With PBEsol, we obtain for HfMn2Ni9 (space group I4/mmm) (I4/mmm order with 67% unlike pairs) a formation energy from the elements of -0.20 eV atom⁻¹.

Calculations on Au<sub>3</sub>CuHf<sub>4</sub>Ge<sub>8</sub> (space group I-42m) with r²SCAN yield a formation energy from the elements of -0.35 eV atom⁻¹.

Calculations on Cu<sub>9</sub>Pd<sub>2</sub>Pt (space group P4/mmm) with PET-OMat-S (machine-learned potential) yield a formation energy from the elements of -0.12 eV atom⁻¹.

Calculations on Hg<sub>4</sub>SnZnS<sub>2</sub>Se<sub>4</sub> (space group Cm) with r²SCAN yield a formation energy from the elements of -0.31 eV atom⁻¹.

With r²SCAN-L, we obtain for Ag7Cu (space group Cmmm) (remark: doubtful: it includes the strain energy of another functional's geometry) a formation energy from the elements of 0.06 eV atom⁻¹.

In experiments on Zr2Si (CuAl2 type, I4/mcm), the formation enthalpy is -50 kcal/mol, or -0.723 eV/atom (298 K). Calculations on dizirconium silicide (space group P6<sub>3</sub>/mmc) with OFR2 yield a formation energy from the elements of -0.61 eV atom⁻¹.

With PBEsol, we obtain for LiP<sub>3</sub>O<sub>8</sub> (space group C2/m) a formation energy from the elements of -2.16 eV atom⁻¹.

With SCAN+rVV10, we obtain for CsAsF4 (space group C2) (remark: doubtful: it includes the strain energy of another functional's geometry) a formation energy from the elements of -2.61 eV atom⁻¹.

With PBEsol, we obtain for PdCo<sub>7</sub> (space group Imm2) a formation energy from the elements of 0.05 eV atom⁻¹.

Calculations on AuHg4 (space group I4/mmm) with HSE06 yield a formation energy from the elements of 0.08 eV atom⁻¹.

Calculations on YMnRh2 (space group P4/mmm) with PET-OMat-S (machine-learned potential) yield a formation energy from the elements of -0.48 eV atom⁻¹.

Calculations on AgCu4NiIn2 (space group Pm) with SCAN (remark: doubtful: it includes the strain energy of another functional's geometry) yield a formation energy from the elements of 0.02 eV atom⁻¹.

With PBEsol, we obtain for Cr<sub>5</sub>MgO<sub>8</sub> (space group F-43m) a formation energy from the elements of -2.02 eV atom⁻¹.

Measurements on Cu2GeSe3 (Cc) find a formation enthalpy of -173.9 kJ/mol, or -0.3004 eV/atom (powder, 298 K, EMF with a solid Cu+ electrolyte). Calculations on Cu2GeSe3 (space group Cc) with r²SCAN yield a formation energy from the elements of -0.30 eV atom⁻¹.

With HSE06, we obtain for InPd2SnBi (space group C2/m) a formation energy from the elements of -0.47 eV atom⁻¹.

Calculations on NiUSb (space group P6<sub>3</sub>/mmc) with MACE-MPA-0 (machine-learned potential) yield a formation energy from the elements of -0.27 eV atom⁻¹.

With PBEsol, we obtain for IrNiCu3Al5 (space group Cm) a formation energy from the elements of -0.44 eV atom⁻¹.

With WC, we obtain for Zn<sub>2</sub>ScSbO<sub>6</sub> (space group R3) (remark: doubtful: it includes the strain energy of another functional's geometry) a formation energy from the elements of -2.02 eV atom⁻¹.

With r²SCAN+SOC, we obtain for ZnAg<sub>2</sub>Br<sub>2</sub>I<sub>2</sub> (space group P1) a formation energy from the elements of -0.70 eV atom⁻¹.

Calculations on Bi<sub>2</sub>Hg<sub>3</sub>S<sub>2</sub>Cl<sub>8</sub> (space group C2/m) with rev-vdW-DF2 yield a formation energy from the elements of -0.85 eV atom⁻¹.

With AM05, we obtain for SnGaRu<sub>4</sub>Sc<sub>2</sub> (space group P4/mmm) (remark: doubtful: it includes the strain energy of another functional's geometry) a formation energy from the elements of -0.43 eV atom⁻¹.

Calculations on Fr3RbBrCl3 (space group Amm2) with PET-MAD-S 1.6 (machine-learned potential) yield a formation energy from the elements of -2.09 eV atom⁻¹.

Calculations on Ni<sub>4</sub>Ru<sub>2</sub>WNbSi<sub>10</sub> (space group C2) with MACE-MPA-0 (machine-learned potential) yield a formation energy from the elements of -0.29 eV atom⁻¹.

With r²SCAN, we obtain for Co<sub>6</sub>Ir (space group R-3m) a formation energy from the elements of 0.03 eV atom⁻¹.